{"formula": "Fe2CdSi", "sg": "P4/mmm", "xc": "LDA (VWN)", "net magnetic moment μ [μB per atom]": 0.49}
{"formula": "Mn5B2Si", "sg": "I4/mcm", "xc": "r2SCAN", "net magnetic moment μ [μB per atom]": 1.17, "experiment": "saturation moment per atom 0.7662 μB (polycrystal, 5 K, SQUID magnetometry)"}
{"formula": "MnCoF6", "sg": "R-3", "xc": "r2SCAN", "net magnetic moment μ [μB per atom]": 0.00}
{"formula": "EuNiSn3", "sg": "I4mm", "xc": "MGGAC", "net magnetic moment μ [μB per atom]": 1.38}
{"formula": "CrCo2", "sg": "Cm", "xc": "r2SCAN", "remark": "doubtful", "net magnetic moment μ [μB per atom]": 0.55}
{"formula": "Fe2MnB2", "sg": "P4/mbm", "xc": "HSE06", "net magnetic moment μ [μB per atom]": 1.51}
{"formula": "Ti2Mn2VFeAl2", "sg": "P-4m2", "xc": "r2SCAN", "remark": "doubtful", "net magnetic moment μ [μB per atom]": 1.00}
{"formula": "K2NiCl5", "sg": "I4mm", "xc": "PBEsol", "net magnetic moment μ [μB per atom]": 0.12}
{"formula": "NaLiMnS2", "sg": "Cm", "xc": "LDA", "net magnetic moment μ [μB per atom]": 0.00}
{"formula": "Co7GeSi6", "sg": "P4/mmm", "xc": "PBEsol", "net magnetic moment μ [μB per atom]": 0.24}
{"formula": "MnNiSi", "sg": "P63/mmc", "xc": "r2SCAN", "net magnetic moment μ [μB per atom]": 1.19, "experiment": "MnNiSi (Pnma): saturation moment per atom 0.8733 μB (saturation magnetization)"}
{"formula": "FeAg3", "sg": "Pm-3m", "xc": "WC", "remark": "not the ground state", "net magnetic moment μ [μB per atom]": 0.74}
{"formula": "CuGeF6", "sg": "P-1", "xc": "PBEsol", "net magnetic moment μ [μB per atom]": 0.12}
{"formula": "CoBiO3", "sg": "Pm-3m", "xc": "AM05", "net magnetic moment μ [μB per atom]": 0.30}
{"formula": "Co5Ni3Pt2", "sg": "Amm2", "xc": "r2SCAN", "net magnetic moment μ [μB per atom]": 1.27}
{"formula": "Hf2Ti2Mn3Ir", "sg": "Pmmm", "case": "-0.8% (100) biaxial strain", "xc": "PBEsol", "net magnetic moment μ [μB per atom]": 0.13}
{"formula": "Ta3Fe5", "sg": "R32", "xc": "PBEsol", "net magnetic moment μ [μB per atom]": 0.72}
{"formula": "Rb2PuO2Cl4", "sg": "C2/m", "case": "+2.4% (001) biaxial strain", "xc": "mBEEF", "net magnetic moment μ [μB per atom]": 0.22}
{"formula": "MnInGe", "sg": "I4mm", "xc": "PBEsol", "net magnetic moment μ [μB per atom]": 0.55}
{"formula": "LuMoFe", "sg": "Imma", "xc": "r2SCAN", "net magnetic moment μ [μB per atom]": 0.40}
{"formula": "Ca3MnBi2O9", "sg": "P-3m1", "xc": "HSEsol", "net magnetic moment μ [μB per atom]": 0.22}
{"formula": "Mn2Ni3AlS8", "sg": "R-3m", "xc": "HISS", "net magnetic moment μ [μB per atom]": 0.50}
{"formula": "Ba2MnMoO6", "sg": "Fm-3m", "xc": "LDA", "net magnetic moment μ [μB per atom]": 0.33}
{"formula": "InCdTiCl6", "sg": "P312", "xc": "vdW-DF-C09", "net magnetic moment μ [μB per atom]": 0.11}